First-principles data

Task: estimate the HISS result for Ba4Co intermetallic (Pm-3m).
Answer: minimum optical phonon frequency ω_min at the Γ point (imaginary modes negative) 30.61 cm⁻¹

Q: What does r²SCAN+D3(BJ) give for C50H48N6S2 (P-1) (remark: doubtful: the cell isn't fully relaxed)?
A: The E_form is -0.01 eV atom⁻¹.

Task: estimate the DFT (PBEsol) result for ZrVN2 (P3m1).
Answer: mean atomic volume 10.1 Å^3/atom

Task: estimate the MS1 result for C2H7N3O2 (P-1) (at 3 GPa).
Answer: calculated bandgap energy 3.92 eV

Task: estimate the DFT (r2SCAN) result for BeCP2 (I-42d).
Answer: C33 168.4 GPa, C44 17.73 GPa, polycrystalline Poisson's ratio ν (Hill average) 0.307, longitudinal sound velocity vl (polycrystalline) 6.299 km/s, shear sound speed (polycrystalline) 3.322 km/s and elastic Debye temperature θD 412.4 K

Q: What does hybrid DFT (HSE06) give for the cesium iridium sulfide Cs4IrS4 (C2/m) (+1.5% uniaxial strain along [100]) (remark: not the ground state)?
A: The cell length a is 11.44 angstrom, the b is 7.996 angstrom, the c is 7.363 angstrom, the ρ is 4.293 g cm⁻³, the average nearest-neighbour interatomic distance is 2.822 angstrom and the shortest bond length from Cs to its first coordination sphere is 3.463 angstrom.

Task: estimate the GW (G0W0 from HSE06) result for monogermane (P212121).
Answer: strong optical absorption onset E_onset at 10 μm⁻¹ 9.782 eV, reflectivity at 589 nm 4.219 %, index of refraction at 589 nm 1.517, Im(ñ) at 589 nm 0.000, index of refraction at 193 nm 1.658 and Im(ñ) at 193 nm 0.000

Task: estimate the DFT-LDA result for Ag8Al3Ga3 (Pm) (Pm order with 29% unlike pairs).
Answer: electronic DOS in a window of about ±0.4 eV centered on the Fermi energy 0.287 states/eV per atom

Q: What does DFT (r2SCAN) give for Pd6AuCu intermetallic (P4/mmm) (+2.4% uniaxial strain along [001])?
A: The mean atomic volume is 14.9 Å^3/atom.

Q: What does r²SCAN+D3(BJ) give for C10F8 (P21/c)?
A: The calculated bandgap energy is 3.25 eV.

Q: What does PET-OMat-S (machine-learned potential) give for MgTe (P42/mnm) (+0.5% uniaxial strain along [100])?
A: The mean atomic volume is 36.1 Å^3/atom.
In experiments on unstrained MgTe (P63mc), the volume is 32.42 Å³/atom (diffraction).

Task: estimate the rMGGAC result for VRe2S4Se2 (P3m1) (remark: doubtful: the cells may be in different spin or electronic states, so their differences needn't come from the stated change).
Answer: DOS spin polarization near EF 56.63 %